DFT results

PBE gives CsTlIF<sub>2</sub> in Imm2 an atomic volume of 33.5 Å³/atom.
PBE+D3(BJ) gives MoAsI in Pnma ((001)-plane biaxial strain: -1%) an atomic volume of 21.8 Å³/atom.
r²SCAN+D3(BJ) predicts that YGa<sub>4</sub>N<sub>5</sub> in C2/m has an atomic volume of 10.4 Å³/atom.
r2SCAN predicts that ordered CdS<sub>0.2</sub>Te<sub>0.8</sub> in R3m has an atomic volume of 33.2 Å³/atom.
PBE gives ordered CdSe<sub>0.5</sub>Te<sub>0.5</sub> in R3m ((0001)-plane biaxial strain: -1%) an atomic volume of 32.5 Å³/atom.
PBEsol gives Hf<sub>8</sub>N<sub>5</sub> in P-4m2 ([001] axis strained uniaxially by +3.6%) an atomic volume of 14.2 Å³/atom.
PBEsol predicts that Sr2ZrNbO6 in P4/mmm (started as P4mm) has an atomic volume of 13.5 Å³/atom.
PET-OMat-S (machine-learned potential) gives FeNiHgPb in P4mm an atomic volume of 17.7 Å³/atom.
PBE gives In<sub>3</sub>B<sub>3</sub>P<sub>5</sub>As in P3m1 ([0001] axis strained uniaxially by -2%) an atomic volume of 18.7 Å³/atom.
In experiments on unstrained Te (P3221), the volume is 33.77 Å³/atom (diffraction). PBE+D4 predicts that tellurium-I ((0001)-plane biaxial strain: +2%) has an atomic volume of 33.5 Å³/atom.
EAM (force field) gives Al<sub>2</sub>Mo in Fm-3m an atomic volume of 21.2 Å³/atom.
PBE predicts that ReMoO<sub>6</sub> in P4/mmm (remark: doubtful: the cells may differ in a second way, such as a distortion that only some of them made, so their differences needn't come from the stated change) has an atomic volume of 13.7 Å³/atom.
SevenNet-0 (machine-learned potential) gives KLaTi<sub>2</sub>O<sub>6</sub> in Amm2 an atomic volume of 12.3 Å³/atom.
PBEsol predicts that ordered Hf<sub>0.5</sub>Zr<sub>0.5</sub>O<sub>2</sub> in C2/m (ordering with C2/m symmetry, 75% of pairs unlike) has an atomic volume of 14.1 Å³/atom.
r²SCAN+D4 predicts that ordered Ga<sub>0.5</sub>Al<sub>0.5</sub>Sb in Pmn2<sub>1</sub> has an atomic volume of 28.8 Å³/atom.
PET-OMAD-S (machine-learned potential) predicts that Y2InN3 in P-3m1 (-1% uniaxial strain along [0001]) has an atomic volume of 13.6 Å³/atom.
PBEsol gives NbMoO<sub>5</sub> in I4mm (under 5 GPa pressure) an atomic volume of 17.5 Å³/atom.
SevenNet-l3i5 (machine-learned potential) gives CoPd in Pm-3m an atomic volume of 13.8 Å³/atom.
PBE predicts that CsCuH<sub>4</sub>SO<sub>5</sub> in Cm has an atomic volume of 13.6 Å³/atom.
PBEsol+D3(BJ) gives In4PSb2As in Pm an atomic volume of 30.0 Å³/atom.
As measured, Al2O3 (C2/m) has a volume of 9.37 Å³/atom (diffraction). WC predicts that theta-Al2O3 in C2/m has an atomic volume of 9.5 Å³/atom.
PBE gives Ba<sub>2</sub>ZrSnO<sub>6</sub> in Fm-3m an atomic volume of 14.8 Å³/atom.
PET-OMat-S (machine-learned potential) gives Ca2Cu6P5 in I4/mmm an atomic volume of 15.2 Å³/atom.
Experimentally, CaZrO3 (Pm-3m) has a volume of 12.99 Å³/atom (diffraction). RPBE predicts that cubic CaZrO3 in Pm-3m has an atomic volume of 14.5 Å³/atom.
Stillinger-Weber (force field) predicts that ordered CdS<sub>0.5</sub>Te<sub>0.5</sub> in P3m1 (ordering with P3m1 symmetry, 38% of pairs unlike) has an atomic volume of 29.1 Å³/atom.
PET-OMat-S (machine-learned potential) predicts that Ru<sub>2</sub>CoAl<sub>3</sub> in Pmmm has an atomic volume of 13.0 Å³/atom.
r2SCAN gives CaSrTi<sub>2</sub>O<sub>6</sub> in Amm2 ((001)-plane biaxial strain: -1%) an atomic volume of 11.6 Å³/atom.
Stillinger-Weber (force field) predicts that HgZn3Se2Te2 in Pmm2 (-0.5% biaxial strain in the (001) plane) has an atomic volume of 26.7 Å³/atom.
Measurements on unstrained ZnS (10-layer polytype, P63mc) find a volume of 19.76 Å³/atom (diffraction). Stillinger-Weber (force field) gives 10H-zinc sulfide ([11-20] axis strained uniaxially by -3%) an atomic volume of 19.6 Å³/atom.
CHGNet 0.3.0 (machine-learned potential) predicts that ordered Ge<sub>0.25</sub>Si<sub>0.75</sub> in P3m1 ((0001)-plane biaxial strain: +3%) has an atomic volume of 22.0 Å³/atom.
Experimentally, LiBr (Fm-3m) has a volume of 20.81 Å³/atom (diffraction). r2SCAN gives rock-salt lithium bromide in Fm-3m an atomic volume of 20.6 Å³/atom.
PBEsol predicts that BaSrZr<sub>2</sub>O<sub>6</sub> in Amm2 has an atomic volume of 14.4 Å³/atom.